PBE0 run on orthorhombic HoFeO3 finished: static dielectric constant κ = 25.6
B3LYP run on CaCuP2O7 [P21/c] finished: static dielectric constant κ = 7.9 [experimental value: static permittivity = 9.8 (monoclinic, ceramic, LCR meter)]
HSE06+D3 run on orthorhombic TbMnO3 finished: static dielectric constant κ = 16.4 [experimental value: static permittivity = 15.91 (single crystal, along a, 5 K, infrared reflectivity)]
r2SCAN0 run on pyrite FeS2 [Pa-3] finished: static dielectric constant κ = 8.4 [experimental value: static permittivity = 24.11]
HSEsol run on BaTm2ZnO5 [Pnma] finished: static dielectric constant κ = 17.6 [experimental value: static permittivity = 16.1 (at 9.9 GHz)]
r2SCAN, with HSE06's ε∞ run on BaFeF4 [Cmc21] finished: static dielectric constant κ = 10.5
PBE0 run on Ag6Mo10O33 [P-1] (remark: it relaxed far from the starting structure) finished: static dielectric constant κ = 14.0 [experimental value: static permittivity = 14 (ceramic, microwave frequency, sintered at 500 °C)]
B3LYP run on scheelite-type BaMoO4 [I41/a] finished: static dielectric constant κ = 9.7 [experimental value: static permittivity = 9.3 (ceramic, microwave frequency)]
revPBE run on SrGa2S4 [Fddd] finished: static dielectric constant κ = 10.1 [experimental value: static permittivity = 14 (orthorhombic)]
BLYP run on BiTeI [P3m1] (remark: it relaxed far from the starting structure) finished: static dielectric constant κ = 18.1
r2SCAN, with HSE06's ε∞ run on Mn4Nb2O9 [P-3c1] finished: static dielectric constant κ = 18.8 [experimental value: static permittivity = 16 (ordered corundum-type, ceramic, at microwave frequencies)]
PBE+D3 run on aragonite CaCO3 [Pnma] finished: static dielectric constant κ = 10.5 [experimental value: static permittivity = 8.67 (aragonite, at 1 MHz)]
r2SCANh run on BN [F-43m] finished: static dielectric constant κ = 6.8 [experimental value: static permittivity = 7.1 (300 K, infrared reflectivity)]
BLYP run on chalcopyrite-type ZnSiP2 finished: static dielectric constant κ = 12.7 [experimental value: static permittivity = 11.2]
HSE06 run on cubic BaZrO3 finished: static dielectric constant κ = 55.1 [experimental value: static permittivity = 40 (perovskite, ceramic)]
LDA run on Ruddlesden-Popper Sr2TiO4 finished: static dielectric constant κ = 52.1 [experimental value: static permittivity = 42 (polycrystal, microwave dielectric measurement)]
r2SCANh run on diamond cubic Si finished: static dielectric constant κ = 11.1 [experimental value: static permittivity = 11.7 (cubic, 298 K)]
PBEsol run on orthorhombic perovskite SmScO3 finished: static dielectric constant κ = 25.0 [experimental value: static permittivity = 24 (capacitance at room temperature)]
r2SCAN+rVV10 run on B1 RbCl finished: static dielectric constant κ = 4.6 [experimental value: static permittivity = 5 (NaCl type)]
HSE06+D3 run on alpha-BiB3O6 [C2] finished: static dielectric constant κ = 8.6 [experimental value: static permittivity = 12 (α, single crystal, 298 K, eps11 component, constant stress, impedance method)]
revPBE run on bismuthinite (Bi2S3) [Pnma] (remark: it relaxed far from the starting structure) finished: static dielectric constant κ = 35.0 [experimental value: static permittivity = 100 (single crystal)]
r2SCAN+D3 run on CaF2 [Fm-3m] finished: static dielectric constant κ = 7.0 [experimental value: static permittivity = 6.8 (fluorite)]
r2SCANh run on Cs2W3O9(TeO3) [P63] finished: static dielectric constant κ = 20.3
PBE+D3 run on dysprosium gallium garnet (Dy3Ga5O12) finished: static dielectric constant κ = 13.6 [experimental value: static permittivity = 12.36 (two-terminal capacitance at 1 MHz)]
RPBE run on double perovskite Ba2ZnWO6 finished: static dielectric constant κ = 59.7 [experimental value: static permittivity = 29.1 (ceramic, at 6.8 GHz, sintered at 1330 C)]
RPBE run on Na3AlF6 [P21/c] finished: static dielectric constant κ = 8.2 [experimental value: static permittivity = 6 (bulk value)]
r2SCAN+D3 run on Sr(NO3)2 [Pa-3] finished: static dielectric constant κ = 5.5 [experimental value: static permittivity = 5.33 (cubic, at 167 kHz)]
revPBE run on B3 AlSb finished: static dielectric constant κ = 13.3 [experimental value: static permittivity = 11 (300 K)]
PBEsol run on zabuyelite (Li2CO3) finished: static dielectric constant κ = 5.5 [experimental value: static permittivity = 4.9 (291 K, at 0.2 MHz)]
PBE0 run on rhombohedral B4C [R-3m] finished: static dielectric constant κ = 8.1 [experimental value: static permittivity = 10 (rhombohedral)]
PBE0 run on KTiO(AsO4) [Pna21] finished: static dielectric constant κ = 15.7 [experimental value: static permittivity = 18]
BLYP run on Mg3(BO3)2 [Pnnm] finished: static dielectric constant κ = 8.1 [experimental value: static permittivity = 7.2 (ceramic, at 16 GHz)]